Computed values

Q: What does GGA-PBE give for NbW2Mo3 (Cmm2) (remark: without LO-TO splitting)?
A: The highest Γ-point phonon frequency is 248 cm^-1.

Q: What does r2SCAN meta-GGA give for a neutral missing Mn atom (VMn) in MnS (R-3m) (periodic cell with 28 atoms)?
A: The mean outward displacement of first-shell atoms from the defect site is 0.124 angstrom and the maximum host-atom displacement is 0.133 angstrom.

Task: estimate the PET-OMAD-S+D3(BJ) (machine-learned potential) result for a sheet of BiSbBr6 (R3) (2 layers).
Answer: cleavage energy Ecl 0.30 J m-2

Q: What does GGA-PBEsol give for the (110) surface of Rb4HCl3 (P4/mmm) (12.9 Å film)?
A: The geometric slab thickness excluding atomic radii is 9.795 angstrom and the shortest interatomic distance is 2.905 angstrom.

Task: estimate the r2SCAN meta-GGA result for NiFe (R-3m).
Answer: net spin moment 1.76 Bohr magnetons per atom
As measured, Fe0.5Ni0.5 (alloy, Fm-3m) has a saturation moment per atom of 1.56 μB (single crystal, 300 K, disordered, volume magnetization).

Q: What does optB88-vdW give for HfSnS4 (Imma)?
A: The harmonic average of the effective mass of holes over crystal directions is 0.722 m_e.

Task: estimate the GGA-PBE result for a (100)-oriented surface of Cu2TlSe2 (I4/mmm) (thickness t = 7.6 Å) (remark: doubtful: it includes the strain energy of another functional's geometry).
Answer: surface energy 0.42 J m-2

Q: What does HSE06@PBE give for a (10-10)-oriented surface of LiCaP (P-62m) (thickness t = 18.0 Å)?
A: The calculated band-gap energy is 1.62 eV.

Q: What does GGA-PBEsol give for a neutral In-on-Sc antisite defect (InSc) in ScInN2 (P4/mmm) (32-site supercell, all Δμ = 0 relative to the elemental phases)?
A: The formation enthalpy is 4.22 eV.

Task: estimate the HSE03 result for a substitutional La impurity at the Ce site (LaCe) in fluorite CeO2 (1 out of 8) (remark: doubtful).
Answer: cell spin magnetic moment 0.250 μB and maximum local spin moment 0.019 μB

Q: What does PBE+D3(BJ) give for a neutral S-on-Mo antisite defect (SMo) (site 1 of 2) in TiMo2PtS8 (P3m1) (periodic cell with 36 atoms)?
A: The density of states N(E) averaged over approximately EF ± 0.4 eV is 0.408 states/eV per atom.

Q: What does r²SCAN+SOC give for Ti3WSi8 (C2)?
A: The density of states N(E) averaged over approximately EF ± 0.4 eV is 0.377 states/eV per atom.

Task: estimate the DFT-LDA result for a freestanding sheet of SiH (P-3m1) (1-layer).
Answer: formation energy 0.03 eV per atom

Task: estimate the GGA-PBE result for a neutral missing Hf atom (VHf) in HfZrO4 (P-4m2) (periodic cell with 24 atoms).
Answer: cell spin magnetic moment 4 μB and maximum local spin moment 0.672 μB

Q: What does DFT-LDA give for a (110)-oriented film of ScSe (around 12 angstroms thick, outermost selenium swapped out for sulfur)?
A: The work function is 3.24 eV.

Q: What does MACE-MPA-0 (machine-learned potential) give for a (0001)-oriented surface of ilmenite-type LiNbO3 (thickness t = 13.9 Å)?
A: The surface energy is 0.36 J m-2.

Q: What does HSE06 hybrid DFT give for a neutral Ga vacancy in Cu2GaAlO4 (P-3m1) (32-atom cell)?
A: The calculated largest energy gap near the Fermi level is 1.705 eV, the calculated energy gap between occupied and unoccupied states is 0.000 eV, the cell spin magnetic moment is 3 μB and the maximum local spin moment is 0.251 μB.
Experiment gives undoped CuAl0.5Ga0.5O2 (alloy, R-3m) a band gap of 2.84 eV (optical absorption).

Task: estimate the PBE+D3(BJ) result for a freestanding sheet of NbSnS2Se2 (Pm) (2 layers thick).
Answer: density of states N(E) averaged over approximately EF ± 0.2 eV 0.396 states/eV per atom

Task: estimate the PET-OMat-S (machine-learned potential) result for Mn substituting for Co in Fe5Co3 (Im-3m) (1 in 12).
Answer: ΔE_sub 0.59 eV

Task: estimate the optB88-vdW result for a (110)-oriented surface of CsCl-type FeRh (thickness t = 8.5 Å) (remark: doubtful: it includes the strain energy of another functional's geometry).
Answer: surface energy 2.21 J m-2

Q: What does LAK give for a neutral F interstitial in LiBaF3 (Pm-3m) (40-atom cell)?
A: The cell spin magnetic moment is 1 μB and the maximum local spin moment is 0.449 μB.

Task: estimate the GGA-PBE result for α-GaN.
Answer: a-axis lattice constant 3.219 angstrom, length of lattice vector c 5.244 angstrom, calculated density 5.909 g/cm3, average nearest-neighbor distance 1.968 angstrom and average distance between Ga and its 4 nearest neighbours 1.970 angstrom
Measurements on it find a = 3.189, c = 5.186 Å (300 K) and a density of 6.15 g/cm³ (wurtzite).

Q: What does DFT-LDA give for WSiC2 (P6_3mc)?
A: The second-order elastic constant C33 is 506.4 GPa and the second-order elastic constant C44 is 85.16 GPa.

Q: What does GGA-PBEsol give for a (11-20)-oriented surface of HfZrN2 (P-6m2) (thickness t = 9.5 Å)?
A: The density of states N(E) averaged over approximately EF ± 0.2 eV is 0.504 states/eV per atom.